Computed values

1. 2H-WSe2: PBE+D3(BJ) lowest optical phonon frequency at Γ (imaginary shown as negative) 26.56 cm-1, mean electronic dielectric constant ε∞ 13.08, zero-frequency electronic refractive index (directional average) 3.616 [experiment: refractive index 4.5 (at 589 nm, only one index listed)]
2. 24R-SiC (space group R3m), +1.5% biaxial strain in the (0001) plane: PET-OMAD-S (machine-learned potential) cell volume per atom 10.6 A^3/atom [experiment: unstrained SiC (24-layer polytype, R3m): volume 10.37 Å³/atom (diffraction)]
3. BaPtSb (space group #187): PBEsol enthalpy of formation -0.93 eV/atom
4. CsLiPb2Cl6 (space group #123), pressurized to 6 GPa: LDA me* 0.27 mₑ
5. LiSbTe2 (space group #164), uniaxially strained by -2% along [0001]: PBEsol strain averaged over the two transverse directions 0.485 %
6. CsNaF2 (space group P4/mmm): GW (G0W0 from PBE) calculated direct band gap 7.445 eV
7. Si2GeN4 (space group P21/m): GFN1-xTB (tight binding) cell volume per atom 11.8 A^3/atom
8. B1 PbS, biaxially strained by -1% in the (001) plane: HSE06@PBE calculated direct band gap 0.781 eV [experiment: unstrained PbS (rocksalt, Fm-3m): smallest direct gap 0.41 eV (300 K, direct)]
9. GaAsP2Se6 (space group #4): rev-vdW-DF2 calculated E_gap 0.60 eV
10. WMoSe4, two-dimensional crystal: HSE06 calculated E_gap 1.96 eV
11. LiCdF3 (space group Pm-3m): SevenNet-0 (machine-learned potential) K0 58 GPa
12. Pd2NiPtGe4 (space group #6), (100) in-plane biaxial strain of +3%, no out-of-plane cell relaxation: SevenNet-l3i5 (machine-learned potential) strain-induced change in total energy 20.64 meV atom⁻¹, mean in-plane normal stress in the tension-positive convention 6.419 GPa